Calculated properties

[LDA] Cu₃GeS₄ [No. 31], fixed Ag₃GeS₄ cell: D(E) averaged from about 0.4 eV below to about 0.4 eV above EF = 0.735 states/eV per atom
[LDA] CrAu₄ [No. 87], uud state: D(E) averaged from about 0.4 eV below to about 0.4 eV above EF = 0.536 states/eV per atom, electron spin polarization in an energy window around EF = 12.08 %, maximum atom-resolved spin moment = 3.303 Bohr magnetons, energy relative to the ferromagnetically initialized state = -12.85 meV per Cr atom [expt.: CrAu4 (Au4X structure, I4/m): ordered moment = 3.2 μB (for Cr, literature magnetic measurement)]
[SOGGA11] Mo2Pd3Au3 [Pmmn]: D(E) averaged from about 0.4 eV below to about 0.4 eV above EF = 1.116 states/eV per atom, maximum atom-resolved spin moment = 0.000 Bohr magnetons
[GGA-PBEsol] Sr₃Ag₂Zn₂Sb₄ [No. 164], [11̄00]–[0001] shear strain: +4.5%: D(E) averaged from about 0.4 eV below to about 0.4 eV above EF = 0.116 states/eV per atom, elastic strain energy = 2.538 meV per atom, shear stress τ = 0.689 GPa